Simulation summary

We ran DFT-LDA on Ga3InSe2S2 in P3m1, #156 and found that its calculated minimum direct energy gap is 0.699 eV.
When lead zirconate titanate 50/50 in P4/mmm, #123 is calculated with DFT (PBEsol), the calculated band gap is 1.64 eV.
When copper tungsten oxide (CuWO3) in Pm-3m, #221 (with the lattice vectors of LiWO3) is calculated with PET-OMat-S (machine-learned potential), the lowest zone-center optical phonon frequency (negative if imaginary) is -81.75 cm⁻¹.
When yttrium orthotantalate in P21, #4 ((001) biaxial strain, ε = +2.4%) is calculated with DFT (PBEsol), the me* is 1.30 m_e.
When lead zinc hydride (Pb2ZnH6) in I4/mmm, #139 is calculated with r2SCAN meta-GGA, the mean atomic volume is 11.5 Å³ per atom.
We ran DFT-LDA on Al2MgCGe in P3m1, #156 (uniaxially strained by +2.4% along [0001]) and found that its DOS near EF (about ±0.2 eV) is 0.208 states/eV per atom, its strain energy per atom is 2.854 meV per atom and its stress along the uniaxial loading direction (positive for tension) is 1.868 GPa.
We ran SevenNet-l3i5 (machine-learned potential) on CoPt3Ni2 intermetallic in C2/m, #12 ((001) biaxial strain, ε = -1.5%) and found that its strain energy per atom is 4.660 meV per atom and its average in-plane normal stress (+ tensile, − compressive) is -3.755 GPa.
When alpha-Zr in P63/mmc (+1% uniaxial strain along [0001]) is calculated with r2SCAN meta-GGA, the mean atomic volume is 23.6 Å³ per atom. Measurements on unstrained Zr (P63/mmc) find a volume of 23.28 Å³/atom (diffraction).
We ran DFT (PBE) on scandium cadmium carbide (Sc3CdC) in Pm-3m, #221 and found that its compression modulus is 92 GPa.
We ran DFT (PBE) on ordered TaAs0.5P0.5 in Imm2, #44 (uniaxially strained by +1.5% along [010]) (remark: doubtful: the average over energy may be far from the value at the Fermi level itself, and can even change the other way) and found that its DOS near EF (about ±0.2 eV) is 0.141 states/eV per atom.
When lithium gold hydride (LiAu2H6) in P321, #150 is calculated with r2SCAN meta-GGA (remark: doubtful: it includes the strain energy of another functional's geometry), the E_form is 0.11 eV per atom.
We ran DFT (PBEsol) on Ca3La3Sn2 intermetallic in Pmmm, #47 ((001) biaxial strain, ε = -1.5%) and found that its maximum first-shell bond length around lanthanum is 3.586 Å and its ε⊥ (normal to the (001) plane) is 0.967 %.